First-principles data

We ran revPBE on the (11-20) facet of ordered Ga0.6Al0.4P (R3m) (7.8 Å film) and found that its theoretical electronic band gap is 1.39 eV. When Sn3ZnO4 (P-1) is calculated with HSE06, the theoretical max. energy gap near EF is 1.555 eV and the theoretical HOMO-LUMO energy gap ΔEHL is 1.555 eV. When the neutral point defect V_Ge in ordered Ge0.125Si0.875 (R3) (32-atom cell, Si-rich) is calculated with GGA-PBEsol, the formation energy is 2.64 eV. When the neutral point defect V_O in anatase titanium dioxide (I4_1/amd) (30-atom cell, O-rich) is calculated with MACE-MPA-0 (machine-learned potential), the formation energy is 4.71 eV. When ordered Ta0.5Nb0.5AsSb0.5P0.5 (Cm) is calculated with GGA-PBEsol, the density ρ is 8.676 g/cc, the nearest-neighbor distance averaged over all atoms is 2.620 Å, the cell length a is 9.454 Å, the cell parameter along the b axis is 3.387 Å, the unit-cell parameter c is 13.91 Å and the lattice angle β of the conventional cell is 97.84 °. We ran GGA-PBEsol on the neutral point defect V_W (next to 8 W) in NbW3 (P4/mmm) (32-atom cell) and found that its average outward displacement of the defect's nearest neighbors is -0.021 Å and its maximum atomic displacement in the host lattice is 0.022 Å. When ordered Hf0.75Ti0.25O2 (I-42m) is calculated with GGA-PBE, the cell length a is 5.050 Å and the unit-cell parameter c is 10.52 Å. When the (001) facet of scandium aluminate perovskite (Pnma) (5.0 Å film) is calculated with LDA, the electron affinity (EA) is 3.03 eV. We ran revTPSS on Zn substituting for Al (site 1 of 3) in Al2O3 (R-3) (1 in 16) and found that its theoretical max. energy gap near EF is 5.548 eV and its theoretical HOMO-LUMO energy gap ΔEHL is 0.000 eV. When undoped Al2O3 (α, R-3c) is measured, the band gap is 8.8 eV (direct). We ran r²SCAN on stishovite (silica) and found that its volume is 7.8 Å³/atom. When it is measured, the volume is 7.76 Å³/atom (diffraction). When the neutral point defect V_Ge in ordered PtGe0.5Si0.5 (Pmma) (32-atom cell, from the pure elements) is calculated with PET-OMAD-S (machine-learned potential), the formation energy is 1.18 eV. We ran HSEsol on In2GaAs3 (P3m1) and found that its theoretical smallest direct gap is 0.348 eV. We ran LDA on the (0001) surface of InGaO3 (R-3) (14.0 Å film) and found that its nearest-neighbor distance averaged over all atoms is 1.969 Å, its distance between the top and bottom atomic planes of the slab is 11.97 Å and its shortest interatomic contact is 1.903 Å. When the (11-20) facet of Hf2N2S (P6_3/mmc) (3.6 Å film) is calculated with GGA-PBE, the surface formation energy is 1.33 J m-2. We ran LDA on the point defect N_C (site 2 of 5) in TiSi4C5 (R3m) (1 in 20) (remark: doubtful: it includes the strain energy of another functional's geometry) and found that its energy of substitution is -1.83 eV. We ran PBE+D3(BJ) on a neutral Ga vacancy (site 2 of 2) in gamma-GaSe (R3m) (under -1.5% of biaxial strain in the (0001) plane, 28-atom cell) and found that its average outward displacement of the defect's nearest neighbors is -0.370 Å and its maximum atomic displacement in the host lattice is 1.277 Å.